[a calculation of effective masses (r²SCAN on HSE06+D3's structure, without spin-orbit coupling)] trigonal GaSe (P-3m1, #164): ⟨m_h*⟩ = 0.31 m_0, hole effective mass in the lightest direction = 0.13 m_0, effective hole mass m_h* along the direction of largest mass = 1.16 m_0, hole DOS mass = 0.53 m_0, VB1–VB2 splitting at the VBM = 1.59 eV, smallest separation ΔE_min to the next band for near-edge hole states = 1.49 eV [experiment: GaSe (phase not stated): hole mass 0.5 m_e (density-of-states, approximate value, p-type, Hall constant)]
[r²SCAN] orthorhombic Ba2Mg2GeN4 (Ibam, #72): ΔE_f = -0.75 eV atom⁻¹
[r²SCAN+rVV10] trigonal NaPbLaCl6 (P3, #143): ΔE_f = -2.25 eV atom⁻¹
[r²SCAN+rVV10] orthorhombic BaCl2 (Pnma, #62): total magnetic moment per atom = 0.00 μB per atom
[r²SCAN+rVV10, averaged at 300 K] rhombohedral CsSnCl3 (R-3c, #167): ⟨m_h*⟩ = 0.13 m_0
[r²SCAN] rhombohedral AlCrO3 (R3c, #161): ρ = 4.63 g cm⁻³, E_compound − E_competing phases = 24 meV/atom, cohesive energy (E_coh) = 5.97 eV atom⁻¹
[HSE06] tetragonal HfGeO4 (I41/amd, #141): total magnetic moment per atom = 0.00 μB per atom
[r²SCAN with independent particles and r²SCAN's gap, where absorption reaches 1 per μm] monoclinic AgZnGaS3 (Cm, #8) (remark: by direct transitions alone, 0.51 eV above the indirect gap): photon energy at which the absorption coefficient reaches 1 μm⁻¹ = 1.76 eV
[linear response in PBEsol] hexagonal YPd2Al3 (P6/mmm, #191): EPC constant λ = 0.42
[at 0 K, the Pockels tensor] monoclinic BaCl2·2H2O (P21/c, #14): max. clamped EO coefficient r_ij = 0.00 pm/V, maximum clamped n³r/ε (ε along the applied field) = 0.00 pm/V, maximum clamped electro-optic figure of merit n³r = 0.0 pm/V
[r²SCAN] monoclinic HgTe2O5 (P21, #4): ΔE_f = -0.84 eV atom⁻¹
[r²SCAN+rVV10] trigonal AgScS2 (P-3m1, #164): computed E_g = 1.20 eV
[GGA-PBEsol] tetragonal RaRh2Ge2 (I4/mmm, #139): room-temperature resistivity = 20.6 micro-ohm cm
[r²SCAN+rVV10] rhombohedral HgBi (R-3m, #166): ΔE_f = 0.19 eV atom⁻¹
[r²SCAN] rhombohedral InGeP (R3m, #160): total magnetic moment per atom = 0.00 μB per atom
[r²SCAN+D4] orthorhombic I2O5 (Cmc21, #36): ΔE_f = -0.20 eV atom⁻¹ [experiment: I2O5 (P21/c): formation enthalpy -158.1 kJ/mol, or -0.2341 eV/atom]
[r²SCAN] defect chalcopyrite HgGa2Te4 (I-4): ρ = 6.17 g cm⁻³, E_compound − E_competing phases = -20 meV/atom, cohesive energy (E_coh) = 2.55 eV atom⁻¹ [experiment: density 6.42 g/cm³ (tetragonal defect chalcopyrite type, directly measured density)]
[optB86b-vdW] tetragonal LiInO2 (I41/amd, #141): mean atomic volume = 11.0 Å3/atom
[r²SCAN] hexagonal Fe2N (P63/mmc, #194): root mean square Fermi velocity = 2.63 10⁵ m/s, difference in squared plasma frequency (majority spin minus minority spin) = 0.0 eV²
[phonons alone in PBEsol, at 300 K] cubic Hf2ReRh (Fm-3m, #225): electron mean free path at 300 K = 36.2 nm
[r²SCAN+rVV10] hexagonal Lu4PbC2Sb (P63/mmc, #194): mean atomic volume = 20.3 Å3/atom
[r²SCAN] rhombohedral CaGaAsF (R-3m, #166): ΔE_f = -2.05 eV atom⁻¹
[r²SCAN] tetragonal LuZnF5 (I-4, #82): total magnetic moment per atom = 0.00 μB per atom
[r²SCAN] rhombohedral WO3 (R3c, #161): high-frequency relative permittivity = 5.53 [experiment: WO3 (P21/c): electronic permittivity 5 (300 K)]
[r²SCAN] tetragonal Th2PbBiPo2 (P-4m2, #115): r2SCAN resistivity of a square wire of width 8 nm at 300 K = 32.0 micro-ohm cm
[r²SCAN+rVV10] rhombohedral Ba2Ni2S (R-3m, #166): mean atomic volume = 25.4 Å3/atom
[r²SCAN] monoclinic PbBr2 (P21/m, #11): mean atomic volume = 34.1 Å3/atom [experiment: PbBr2 (Pnma): volume 30.32 Å³/atom (diffraction)]
[r²SCAN] orthorhombic Ag2BaSiTe4 (I222, #23): mean atomic volume = 32.3 Å3/atom
[r²SCAN+rVV10] tetragonal K2BeCl4 (I-42m, #121): total magnetic moment per atom = 0.00 μB per atom
[DD-r²SCANH] tetragonal NaBH4 (P42/nmc, #137): computed E_g = 9.70 eV
[r²SCAN] MnP-type PdGe: solar absorptance α_s (flat surface) = 41 %, LSPR quality factor −ε′/ε″ (λ = 633 nm) = 0.00, reflectivity at 633 nm = 54 %, T_vis (daylight, 10 nm thick film) = 20 %, absolute reflectance anisotropy between polarizations at 633 nm = 7 points, mean interband contribution to Im ε between 800 and 2500 nm = 29.8
[r²SCAN] cubic Rh2AlSi (Fm-3m, #225): solar absorptance α_s (flat surface) = 46 %, LSPR quality factor −ε′/ε″ (λ = 532 nm) = 0.00, reflectivity at 532 nm = 37 %, T_vis (daylight, 10 nm thick film) = 42 %, absolute reflectance anisotropy between polarizations at 532 nm = 0 points